Calculated properties

Formula  Space group  Case  measured  Method  Remark  Result
stannite-type copper cobalt tin sulfide  -  Sb-for-Co substitution (SbCo), 1 out of 4  -  HSE03  doubtful: the moment doesn't fit the electron count, so bands are partly filled on this k-mesh  calculated widest band gap in the vicinity of the Fermi level 0.460 eV; calculated energy gap between occupied and unoccupied states 0.000 eV; net spin magnetic moment per cell 2.746 μB; max. atomic spin moment m$_{s}$ 2.461 μB
Al$_{3}$P$_{2}$As  No. 44  -  -  PBE  -  volume 21.8 Å3/atom
WMoSe$_{4}$  No. 187  neutral antisite Mo on the Se sublattice (MoSe) (next to 3 W), periodic cell with 24 atoms  Mo0.5W0.5Se2 (monolayer, P63/mmc): optical gap = 1.57 eV (monolayer, 300 K, photoluminescence)  HSE06  -  calculated widest band gap in the vicinity of the Fermi level 0.745 eV; calculated energy gap between occupied and unoccupied states 0.745 eV; net spin magnetic moment per cell 2 μB; max. atomic spin moment m$_{s}$ 1.916 μB
Hf$_{3}$Si$_{3}$N$_{8}$  No. 146  neutral vacant Si site (VSi), 28-atom supercell, elemental reference states  -  PBEsol  doubtful: it includes the strain energy of another functional's geometry  E$_{form}$ 7.48 eV
TaWS$_{4}$  No. 187  As-for-S substitution (AsS) (next to 3 Ta), 1 out of 16  -  PBE+D3(BJ)  -  cell length a 3.219 Å; unit cell dimension c 12.14 Å; mean distance between the dopant and its 3 nearest neighbours 2.638 Å; ΔV/V (per-atom volumes) 0.404 %
BaMn2P2  I4/mmm  Se substituting for P, 1 in 10  -  PBEsol  -  cell length a 3.753 Å; unit cell dimension c 12.67 Å; mean distance between the dopant and its 4 nearest neighbours 2.343 Å; ΔV/V (per-atom volumes) 0.663 %
PtGe$_{2}$ (platinum digermanide)  No. 58  (010)-oriented surface, 6.2-Å-thick slab  -  LDA  -  work function φ 4.84 eV
Ga$_{5}$P$_{2}$N$_{2}$As  No. 8  -  -  PET-MAD-S 1.6 (machine-learned potential)  -  volume 16.6 Å3/atom